Computed values

rocksalt NbC; MACE-MPA-0 (machine-learned potential); formation enthalpy: -0.55 eV/atom; vs measured: formation enthalpy = -138.9 kJ/mol, or -0.7198 eV/atom (298 K)
ZrHfC₂ in I4₁/amd; PET-MAD-S 1.6 (machine-learned potential); formation enthalpy: -1.09 eV/atom
CoNiSi4 in R-3m; LAK (remark: doubtful: it includes the strain energy of another functional's geometry); formation enthalpy: -0.22 eV/atom
Al₃Cu₂Ni in P4/mmm; r2SCAN (remark: doubtful: it includes the strain energy of another functional's geometry); formation enthalpy: -0.38 eV/atom
rock-salt SrS in Fm-3m; PBE; formation enthalpy: -2.17 eV/atom; vs measured: formation enthalpy = -472.4 kJ/mol (298 K)
ZnCdMgS₃ in P3m1; PET-OMAD-S (machine-learned potential); formation enthalpy: -0.94 eV/atom
Ti2MoCN2 in P3m1; r2SCAN; formation enthalpy: -1.21 eV/atom
Zn₂CaSr₃N₄ in Amm2; PBEsol; formation enthalpy: -0.68 eV/atom
RhRu₃ in Pm3̄m; SCAN; formation enthalpy: 0.09 eV/atom
In3As2Sb in I-4m2; PET-OMAD-S (machine-learned potential); formation enthalpy: -0.14 eV/atom
HgAl2S4 in I-4; PET-OMAD-S (machine-learned potential); formation enthalpy: -0.85 eV/atom
A15 V₃Si in Pm3̄n; PET-OMAD-S (machine-learned potential); formation enthalpy: -0.52 eV/atom; vs measured: formation enthalpy = -186 kJ/mol
Na₂Rb in P3̄m1; MACE-MPA-0 (machine-learned potential); formation enthalpy: 0.05 eV/atom
Al₆NbTa in Cmmm; PBEsol; formation enthalpy: -0.38 eV/atom
PtRu₃ in P6̄m2; MACE-MPA-0 (machine-learned potential); formation enthalpy: 0.04 eV/atom
MoB in P-6m2; r2SCAN; formation enthalpy: 0.09 eV/atom; vs measured: MoB (I41/amd): formation enthalpy = -104 kJ/mol (at 298 K)
CaSi2 in I41/amd; r2SCAN (remark: doubtful: it includes the strain energy of another functional's geometry); formation enthalpy: -0.39 eV/atom; vs measured: CaSi2 (R-3m): formation enthalpy = -113 kJ/mol (give or take 0.017, at 298 K, from vapour pressures by Knudsen effusion)
Pb₂BaAs₂ in P3̄m1; PBEsol; formation enthalpy: -0.42 eV/atom
SrCd2Si2 in I4/mmm; r2SCAN (remark: doubtful: it includes the strain energy of another functional's geometry); formation enthalpy: -0.25 eV/atom
IrCu in P3̄m1; SevenNet-0 (machine-learned potential); formation enthalpy: 0.08 eV/atom
PtCu2 in I4/mmm; PBEsol; formation enthalpy: -0.11 eV/atom
TaW2 in I4/mmm; r2SCAN; formation enthalpy: -0.12 eV/atom
AlB₂N₂P in I4̄m2; PBE (remark: doubtful: it includes the strain energy of another functional's geometry); formation enthalpy: -0.73 eV/atom
Mg₃SbAs in C2/m; LDA; formation enthalpy: -0.50 eV/atom